DFT results

SiOS3 (R-3) | r2SCAN+rVV10 | density: 2.14 g/cm³ | energy above competing phases: 89 meV/atom | cohesive energy: 4.43 eV/atom
KMnSe2 (I-4m2), (110) facet | r2SCAN | work function: 4.44 eV
defect pyrochlore TlTaO3 | HSE06 | formation energy: -2.31 eV per atom
HoBeSi (I41md) | r2SCAN | density: 6.52 g/cm³ | energy above competing phases: 22 meV/atom | states at Fermi level: 0.37 per eV per atom
Mn4Rh3Te4 (R3m) | r2SCAN | formation energy: -0.46 eV per atom
Ta2WPt (P4/nmm) | r2SCAN | density: 18.33 g/cm³ | energy above competing phases: 51 meV/atom | cohesive energy: 7.76 eV/atom | states at Fermi level: 0.73 per eV per atom
Sn(CO3)2 (P21/c) | r2SCAN | shear modulus: 32 GPa | Young's modulus: 77 GPa
CrV2O5 (Cmcm), (023) facet | r2SCAN | work function: 4.38 eV
Mg26SiSe27 (F-43m) | HSEsol | calculated band gap: 1.53 eV
Ti3Pt2C2 (R-3m) | revTPSS | net magnetic moment: 0.00 μB per atom
MoGe2 (Fddd) | r2SCAN | volume: 15.0 Å³ per atom [measured: MoGe2 (Pnma): volume 15.65 Å³/atom (diffraction)]
Sc2Ta2W3Re2 (P-3m1) | r2SCAN+rVV10 | bulk modulus: 206 GPa
Tl3InO6 (Ia-3) | HSE06 | calculated band gap: 0.77 eV
Sr3Ge4Se (I4/mcm) | HSE06 | calculated least direct gap: 0.94 eV | calculated band gap with spin-orbit coupling: 0.94 eV
ordered Mg0.25Zn0.75O (Cm) | DD-r2SCANH with spin-orbit coupling | calculated band gap: 4.21 eV [measured: Mg0.25Zn0.75O (alloy, wurtzite, P63mc): band gap 3.8 eV (film, 300 K, optical absorption)]
Li3Ba3LaSm2O9 (C2221) | r2SCAN+rVV10 | density: 6.03 g/cm³ | energy above competing phases: 21 meV/atom